{"compound": "RbPbSbBr5Cl", "space_group": "No. 1", "method": "revTPSS", "average electron effective mass [mₑ]": 0.76}
{"compound": "tetragonal SiS2", "space_group": "No. 122", "method": "r2SCAN", "lattice thermal conductivity at room temperature, averaged over x, y and z [W/m·K]": 14.69, "κ_ph(300 K) perpendicular to the c axis [W/m·K]": 13.14, "c-axis κ_lat at room temperature [W/m·K]": 17.79, "mean κ_lat of the monoisotopic crystal at room temperature [W/m·K]": 14.95}
{"compound": "MgLiVO4", "space_group": "Cmcm", "system": "at 2.5 GPa", "method": "PBEsol", "calculated E_g^dir [eV]": 3.576, "lab value": "MgLiVO4 (Cmcm) at ambient pressure: band gap = 3.43 eV (powder, UV-Vis diffuse reflectance)"}
{"compound": "SrCa3S4", "space_group": "No. 65", "method": "v2-sregTM", "directional harmonic mean hole mass ⟨1/m_h*⟩⁻¹ [mₑ]": 0.533}
{"compound": "Pb2BiNbO6", "space_group": "P4/mmm", "method": "HSE06", "average DOS within approximately ±0.2 eV of the Fermi level [states/eV per atom]": 0.124}
{"compound": "MgY2SiN4", "space_group": "No. 121", "method": "LDA", "remark": "doubtful: it includes the strain energy of another functional's geometry", "formation energy [eV/atom]": -1.43}
{"compound": "MoNi3", "space_group": "No. 194", "method": "BEEF-vdW", "remark": "without LO-TO splitting", "highest optical phonon frequency at Γ [cm-1]": 258}
{"compound": "MgY2Co2", "space_group": "Immm", "system": "at 1.5 GPa", "method": "r²SCAN+SOC", "average DOS within approximately ±0.2 eV of the Fermi level [states/eV per atom]": 0.500}
{"compound": "MgHg4STe4", "space_group": "No. 44", "method": "HISS", "calculated E_gap [eV]": 0.64}
{"compound": "InAlBSb3", "space_group": "Cm", "method": "PBEsol", "volume [Å3/atom]": 26.9}
{"compound": "Zr2SnPtS8", "space_group": "No. 156", "method": "r²SCAN+rVV10", "volume [Å3/atom]": 21.8}
{"compound": "Sc2InS", "space_group": "R-3m", "method": "PBEsol", "bulk modulus K [GPa]": 82}
{"compound": "Sb4SSeTe4", "space_group": "No. 6", "method": "BEEF-vdW", "average electron effective mass [mₑ]": 0.19}
{"compound": "NbCoSi", "space_group": "No. 216", "system": "+1.5% uniaxial strain along [111]", "method": "HSE06", "calculated E_gap [eV]": 1.56}
{"compound": "LiAlGe", "space_group": "F-43m", "method": "OFR2", "calculated E_g^dir [eV]": 1.733}
{"compound": "In2AlPSb2", "space_group": "No. 119", "method": "r2SCAN", "directional harmonic mean hole mass ⟨1/m_h*⟩⁻¹ [mₑ]": 0.122}
{"compound": "BaSrAuGe", "space_group": "No. 160", "system": "on the lattice of BaSrCuGe", "method": "PBEsol", "ρ_ph(300 K) in the ab plane [μΩ cm]": 57.39, "c-axis ρ_e-ph at room temperature [μΩ cm]": 184.8, "electron-phonon coupling parameter": 0.491, "average distance an electron travels between collisions at room temperature [nm]": 3.574}
{"compound": "SrCaSi", "space_group": "No. 131", "method": "PBEsol", "single-crystal elastic constant C44 [GPa]": 12.78, "polycrystalline Poisson's ratio ν (Hill average)": 0.267, "isotropic aggregate V_P [km s⁻¹]": 4.758, "transverse wave speed c_T in a polycrystalline solid [km s⁻¹]": 2.683, "Debye temperature from elastic wave velocities [K]": 277.3}
{"compound": "Cs2MgH4", "space_group": "No. 139", "method": "AM05", "calculated E_g^dir [eV]": 3.148}
{"compound": "SrBi2O4", "space_group": "No. 166", "system": "+1.5% uniaxial strain along [11-20]", "method": "PBEsol+D3(BJ)", "strain energy [meV atom⁻¹]": 0.505, "stress along the uniaxial loading direction (positive for tension) [GPa]": 0.567}
{"compound": "V2Co", "space_group": "No. 140", "method": "vdW-DF-cx", "remark": "without LO-TO splitting", "highest optical phonon frequency at Γ [cm-1]": 400}
{"compound": "InGaSTe", "space_group": "No. 6", "method": "PBEsol", "bulk modulus K [GPa]": 27}
{"compound": "HfTiSn4", "space_group": "No. 97", "method": "optB88-vdW", "calculated E_gap [eV]": 0.00}
{"compound": "Ag2Al2SSe3", "space_group": "No. 5", "system": "+3.6% uniaxial strain along [100], other dimensions held", "method": "r2SCAN", "strain energy [meV atom⁻¹]": 8.112, "stress along the uniaxial loading direction (positive for tension) [GPa]": 2.999}